Computed values

With PBEsol, we obtain for NaCuZnTe2 (#115) an elastic constant C33 of 73.08 GPa, an elastic constant C44 of 2.21 GPa and a Voigt-Reuss-Hill Poisson ratio ν_VRH of 0.408.

Calculations on In2AlSb3 (#156) with LDA yield an elastic constant C33 of 94.32 GPa, an elastic constant C44 of 22.53 GPa, a Voigt-Reuss-Hill Poisson ratio ν_VRH of 0.281, a Vickers hardness HV from an empirical formula of 3.850 GPa, a longitudinal sound speed in the polycrystalline material of 3.935 km/s and an aggregate shear-wave velocity VS of 2.173 km/s.

Experimentally, Al0.5Ga0.5Sb (alloy, F-43m) has a Knoop hardness of 335 kgf/mm² (polycrystal). Calculations on GaAlSb2 (R3m) with vdW-DF-C09 yield an elastic constant C33 of 102.9 GPa, an elastic constant C44 of 25.81 GPa, a Voigt-Reuss-Hill Poisson ratio ν_VRH of 0.265, a Vickers hardness HV from an empirical formula of 4.429 GPa, a longitudinal sound speed in the polycrystalline material of 4.376 km/s and an aggregate shear-wave velocity VS of 2.474 km/s.

With rVV10, we obtain for GeSc2Te4 (#166) an elastic constant C33 of 51.53 GPa and an elastic constant C44 of 14.88 GPa.

With PBEsol, we obtain for Ga3P2Sb (P3m1) an elastic constant C33 of 147.3 GPa, an elastic constant C44 of 36.64 GPa, a Voigt-Reuss-Hill Poisson ratio ν_VRH of 0.254, a Vickers hardness HV from an empirical formula of 6.175 GPa, a longitudinal sound speed in the polycrystalline material of 5.091 km/s and an aggregate shear-wave velocity VS of 2.925 km/s.

Calculations on ScZnGe (#189) with vdW-DF-C09 yield an elastic constant C33 of 142.3 GPa, an elastic constant C44 of 53.55 GPa, a Voigt-Reuss-Hill Poisson ratio ν_VRH of 0.311, a longitudinal sound speed in the polycrystalline material of 4.926 km/s, an aggregate shear-wave velocity VS of 2.581 km/s and a θD^el of 333.8 K.

With PBE, we obtain for GeI2 (P42/mnm) (on the lattice of SnI2) an elastic constant C33 of 23.55 GPa, an elastic constant C44 of 9.03 GPa, a Voigt-Reuss-Hill Poisson ratio ν_VRH of 0.083, a longitudinal sound speed in the polycrystalline material of 1.923 km/s, an aggregate shear-wave velocity VS of 1.297 km/s and a θD^el of 118.0 K.

With PBEsol, we obtain for SrAlGeH (#156) an elastic constant C33 of 60.31 GPa, an elastic constant C44 of 42.51 GPa, a Voigt-Reuss-Hill Poisson ratio ν_VRH of 0.186, a longitudinal sound speed in the polycrystalline material of 5.105 km/s, an aggregate shear-wave velocity VS of 3.170 km/s and a θD^el of 390.7 K.

With TPSS, we obtain for wurtzite AlAs (P63mc) an elastic constant C33 of 147.9 GPa and an elastic constant C44 of 32.51 GPa.

Calculations on CdZnSe2 (P3m1) with vdW-DF2 yield an elastic constant C33 of 78.10 GPa, an elastic constant C44 of 13.07 GPa, a Voigt-Reuss-Hill Poisson ratio ν_VRH of 0.334, a longitudinal sound speed in the polycrystalline material of 3.622 km/s, an aggregate shear-wave velocity VS of 1.809 km/s and a θD^el of 195.5 K.

With optB88-vdW, we obtain for WHfSe4 (P-6m2) an elastic constant C33 of 44.92 GPa, an elastic constant C44 of 7.84 GPa and a Voigt-Reuss-Hill Poisson ratio ν_VRH of 0.284.

When unstrained BaTiO3 (P4mm) is measured, the Poisson's ratio is 0.31 (ceramic, density 5.5 g/cm3), the longitudinal speed of sound is 5.3 km/s (piezoelectric transducer material) and the transverse speed of sound is 3.16 km/s (ceramic, poled, 90° cut to poling axis). When unstrained BaTiO3 (tetragonal, P4mm) is measured, the C33 is 164.86 GPa (single crystal, 298 K) and the C44 is 54.35 GPa (single crystal, 298 K). Calculations on BaTiO3 (#99) (on the lattice of PbTiO3) with PBE yield an elastic constant C33 of 41.06 GPa, an elastic constant C44 of 58.94 GPa, a Voigt-Reuss-Hill Poisson ratio ν_VRH of 0.292, a longitudinal sound speed in the polycrystalline material of 4.508 km/s, an aggregate shear-wave velocity VS of 2.443 km/s and a θD^el of 336.4 K.

Calculations on InBN2 (P-4m2) with PBEsol yield an elastic constant C33 of 427.9 GPa, an elastic constant C44 of 118.6 GPa, a Voigt-Reuss-Hill Poisson ratio ν_VRH of 0.279, a longitudinal sound speed in the polycrystalline material of 7.589 km/s, an aggregate shear-wave velocity VS of 4.202 km/s and a θD^el of 648.8 K.

Calculations on HfSiC2 (#156) with PBEsol yield an elastic constant C33 of 346.7 GPa, an elastic constant C44 of 2.91 GPa and a direction-averaged hole mass mh (harmonic mean) of 0.808 mₑ.

With optB88-vdW, we obtain for PtS2 (#164) an elastic constant C33 of 32.05 GPa and an elastic constant C44 of 29.91 GPa.

Calculations on AlGaB2N4 (#111) with PBEsol yield an elastic constant C33 of 516.6 GPa, an elastic constant C44 of 215.2 GPa, a Voigt-Reuss-Hill Poisson ratio ν_VRH of 0.224, a Vickers hardness HV from an empirical formula of 27.18 GPa, a longitudinal sound speed in the polycrystalline material of 10.71 km/s and an aggregate shear-wave velocity VS of 6.386 km/s.

With rev-vdW-DF2, we obtain for Ga2SeTe2 (#166) an elastic constant C33 of 45.44 GPa, an elastic constant C44 of 8.33 GPa, a Voigt-Reuss-Hill Poisson ratio ν_VRH of 0.366, a longitudinal sound speed in the polycrystalline material of 3.050 km/s, an aggregate shear-wave velocity VS of 1.402 km/s and a θD^el of 159.1 K.

With r2SCAN, we obtain for Rb2PtC2 (#164) an elastic constant C33 of 315.5 GPa, an elastic constant C44 of 5.62 GPa and a Voigt-Reuss-Hill Poisson ratio ν_VRH of 0.306.

In experiments on NbN (hexagonal epsilon-NbN, P63/mmc), the Poisson's ratio is 0.272 (ceramic, 300 K, ultrasonic interferometry), the longitudinal speed of sound is 8.77 km/s (ceramic, 300 K, ultrasonic interferometry), the transverse speed of sound is 4.91 km/s (ceramic, 300 K, ultrasonic interferometry) and the Debye temperature is 738 K (ceramic, 300 K, from elastic constants, ultrasonic interferometry). Calculations on NbN (#109) with PBE yield an elastic constant C33 of 610.4 GPa, an elastic constant C44 of 211.0 GPa, a Voigt-Reuss-Hill Poisson ratio ν_VRH of 0.203, a longitudinal sound speed in the polycrystalline material of 8.772 km/s, an aggregate shear-wave velocity VS of 5.357 km/s and a θD^el of 793.3 K.

Calculations on CsRbF2 (#123) with PBE+D3 yield an elastic constant C33 of 52.07 GPa and an elastic constant C44 of 9.54 GPa.

Calculations on Sc2InN3 (#164) with PBEsol yield an elastic constant C33 of 384.6 GPa, an elastic constant C44 of 102.4 GPa, a Voigt-Reuss-Hill Poisson ratio ν_VRH of 0.244, a longitudinal sound speed in the polycrystalline material of 7.928 km/s, an aggregate shear-wave velocity VS of 4.611 km/s and a θD^el of 671.8 K.

Experiment gives BN (cubic, F-43m) a Poisson's ratio of 0.15. Calculations on BN (P-6m2) with rev-vdW-DF2 yield an elastic constant C33 of 36.56 GPa, an elastic constant C44 of 6.22 GPa and a Voigt-Reuss-Hill Poisson ratio ν_VRH of 0.220.

As measured, GaP (F-43m) has a Poisson's ratio of 0.305 (298 K). With r2SCAN+rVV10, we obtain for GaP (P63/mmc) an elastic constant C33 of 17.59 GPa, an elastic constant C44 of 2.44 GPa and a Voigt-Reuss-Hill Poisson ratio ν_VRH of 0.303.

With PBEsol, we obtain for MgCdSe2 (I-42d) an elastic constant C33 of 62.37 GPa and an elastic constant C44 of 21.87 GPa.

With PBEsol, we obtain for SnC (#186) an elastic constant C33 of 295.4 GPa and an elastic constant C44 of 75.54 GPa.

With PBE, we obtain for RbAsF6 (#148) an elastic constant C33 of 24.78 GPa, an elastic constant C44 of 4.40 GPa, a Voigt-Reuss-Hill Poisson ratio ν_VRH of 0.252, a longitudinal sound speed in the polycrystalline material of 2.245 km/s, an aggregate shear-wave velocity VS of 1.292 km/s and a θD^el of 166.5 K.

Measurements on unstrained La2O3 (P-3m1) find a Debye temperature of 433 K. Calculations on La2O3 (#164) (on the lattice of Gd2O3) with PBE yield an elastic constant C33 of 197.0 GPa, an elastic constant C44 of 86.22 GPa, a Voigt-Reuss-Hill Poisson ratio ν_VRH of 0.363, a longitudinal sound speed in the polycrystalline material of 6.084 km/s, an aggregate shear-wave velocity VS of 2.821 km/s and a θD^el of 388.2 K.

With PBEsol, we obtain for TlBiS2 (#194) (on the lattice of TlInS2) an elastic constant C33 of 110.5 GPa, an elastic constant C44 of 43.41 GPa, a Voigt-Reuss-Hill Poisson ratio ν_VRH of 0.341, a longitudinal sound speed in the polycrystalline material of 3.519 km/s, an aggregate shear-wave velocity VS of 1.728 km/s and a θD^el of 202.2 K.

With PBE+D3(BJ), we obtain for SnHfS2Se2 (#156) (on the lattice of SnPtS2Se2) an elastic constant C33 of 96.02 GPa, an elastic constant C44 of 24.06 GPa and a Voigt-Reuss-Hill Poisson ratio ν_VRH of 0.279.

With PBEsol, we obtain for Cd4HgSe5 (I-4) an elastic constant C33 of 63.35 GPa and an elastic constant C44 of 22.16 GPa.

Calculations on Bi2O2BrI (P4mm) with PBE+D3 yield an elastic constant C33 of 33.07 GPa, an elastic constant C44 of 16.89 GPa and a Voigt-Reuss-Hill Poisson ratio ν_VRH of 0.256.

With PBEsol, we obtain for Ni3Cu3Al2 (P-4m2) an elastic constant C33 of 225.3 GPa, an elastic constant C44 of 121.7 GPa, a Voigt-Reuss-Hill Poisson ratio ν_VRH of 0.306, a longitudinal sound speed in the polycrystalline material of 6.088 km/s, an aggregate shear-wave velocity VS of 3.220 km/s and a θD^el of 476.5 K.